Computed values

MS-PBEl gives Y4Hf3ZrPb4 (space group C2/m, #12) (remark: doubtful: it includes the strain energy of another functional's geometry) a formation energy from the elements of -0.4 eV atom⁻¹.
DFT-PBEsol predicts that Au6InSn (space group Fm-3m, #225) has a mean density of states in a window of roughly ±0.2 eV centred on EF of 0.325 states/eV per atom.
DFT-PBEsol gives GaB4As3PSb (space group P1, #1) (uniaxial [100] strain of -2.4%) a low-frequency dielectric constant of 12.
DFT-PBEsol predicts that Si3C (space group P3m1, #156) (at 6 GPa) (remark: doubtful: the cell's symmetry or starting geometry may have kept it from a lower structure) has an average volume per atom of 14 Å^3/atom.
DFT-HSE06 predicts that Pb2SnS3 (space group Immm, #71) (+1.5% biaxial strain in (010), no Poisson relaxation) has a theoretical lowest direct band-gap energy E_dir of 0.497 eV, an energy relative to the unstrained structure of 5.348 meV/atom and an average of the two in-plane principal stresses (tension taken as positive) of 2.106 GPa.
DFT-HSE06 predicts that Cs2Na3LiBiAs (space group Pm, #6) has a formation energy from the elements of -0.5 eV atom⁻¹.
DFT-PBEsol gives NaAuGeSe2 (space group P2/c) (remark: without LO-TO splitting) a highest phonon wavenumber at q = 0 (without LO–TO splitting) of 244 cm⁻¹.
MVS predicts that B19 MoIr (space group Pmma, #51) (uniaxial [001] strain of -2%) has a mean density of states in a window of roughly ±0.2 eV centred on EF of 0.634 states/eV per atom and an average Fermi velocity of 6.208 10⁵ m/s.
DFT-r2SCAN gives CsLaO2 (space group P63/mmc, #194) (remark: without LO-TO splitting) a highest phonon wavenumber at q = 0 (without LO–TO splitting) of 431 cm⁻¹.
DFT-HSE06 gives Cs3AgTe (space group P63/m) a formation energy from the elements of -0.6 eV atom⁻¹.
optB88-vdW predicts that GaBNP (space group P3m1, #156) (ε_biax = -1.2% in the (0001) plane) has an electron effective mass of 0.24 m_e.
MGGAC predicts that NaBaSb (space group F-43m, #216) has a theoretical band gap of 2.1 eV.
r²SCAN+rVV10 gives Ba2YPdO6 (space group Fm-3m, #225) an average volume per atom of 14 Å^3/atom.
DFT-HSE06 predicts that BaSrPb2O6 (space group Imm2, #44) has a length of lattice vector a of 5.977 Å, a cell parameter along the b axis of 8.407 Å, a cell length c of 6.010 Å, a ρ_calc of 8.086 g/cm^3 and an average nearest-neighbour interatomic distance of 2.239 Å.
MACE-MPA-0 (machine-learned potential) predicts that BeCd3O4 (space group I-42m) has a formation energy from the elements of -1.5 eV atom⁻¹.
DFT-HSE06 gives Al4N3Sb (space group P3m1, #156) (at 3 GPa) a mean density of states in a window of roughly ±0.2 eV centred on EF of 0.124 states/eV per atom.
GFN1-xTB (tight binding) gives Rh7Al (space group Fm-3m, #225) a K0 of 185 GPa.
DFT-HSE06 gives La2RhNiB2N2 (space group P-4m2, #115) (remark: without LO-TO splitting) a highest phonon wavenumber at q = 0 (without LO–TO splitting) of 1024 cm⁻¹.
DFT-PBEsol gives In4PAs2Sb (space group I-42m, #121) an average volume per atom of 29 Å^3/atom.
SevenNet-0+D3(BJ) (machine-learned potential) gives chalcopyrite ZnSiSb2 (ε_biax = +0.5% in the (100) plane) a lowest optical-branch frequency at the BZ center (negative for an imaginary mode) of 36.65 cm⁻¹.
SevenNet-0 (machine-learned potential) gives Sc5GaN6 (space group Pmmm, #47) a lowest optical-branch frequency at the BZ center (negative for an imaginary mode) of 100.5 cm⁻¹.
DFT-HSE06 predicts that Ti4Ru3Ag (space group Pmmm, #47) (in the Ti4Ru3Cu lattice) has a mean density of states in a window of roughly ±0.2 eV centred on EF of 0.493 states/eV per atom.
r²SCAN+SOC predicts that MgTa2C (space group R-3m, #166) has a mean density of states in a window of roughly ±0.2 eV centred on EF of 0.362 states/eV per atom and an average Fermi velocity of 2.743 10⁵ m/s.
HSE12 predicts that Ti2Au2CuZnAl2 (space group P-4m2, #115) (in the Sc2Au2CuZnAl2 lattice) has a mean density of states in a window of roughly ±0.2 eV centred on EF of 0.354 states/eV per atom.
optB88-vdW predicts that Ag2CdGeSeTe3 (space group Cm, #8) has a formation energy from the elements of -0.2 eV atom⁻¹.
DFT-r2SCAN predicts that Zr2ZnN (space group C2/m, #12) has a mean density of states in a window of roughly ±0.4 eV centred on EF of 0.440 states/eV per atom and a largest normal-mode wavenumber at the simulation cell's Brillouin-zone center of 506.7 cm⁻¹.
DFT-r2SCAN predicts that YInGa2N4 (space group I-4, #82) has a harmonic mean of the directional hole effective masses of 1.289 m_e.
DFT-HSE06 gives Ru2Rh4In5Ga (space group I4mm) (+3% uniaxial strain along [110], other dimensions held) a theoretical band gap of 0.0 eV.
Experimentally, CsI (Pm-3m) has a volume of 47.62 Å³/atom (diffraction). DFT-r2SCAN gives rock salt CsI an average volume per atom of 59 Å^3/atom.
DFT-r2SCAN predicts that TiRu2RhAl2 (space group Cmmm, #65) has a lowest optical-branch frequency at the BZ center (negative for an imaginary mode) of 136.3 cm⁻¹.
DFT (LDA) predicts that Ga3AlP3As (space group Amm2, #38) has an average volume per atom of 20 Å^3/atom.
DFT-r2SCAN gives Hf2V3Cu (space group R-3m) a product of resistivity and electron mean free path along the c direction of 11.66 10⁻¹⁶ Ω m².